HfTe (P4/nmm)
functional: r2SCAN+rVV10
volume: 25 Å³ per atom

RbAu (Cmcm)
functional: r2SCAN
volume: 36 Å³ per atom
observed: RbAu (Pm-3m): volume 34.64 Å³/atom (diffraction)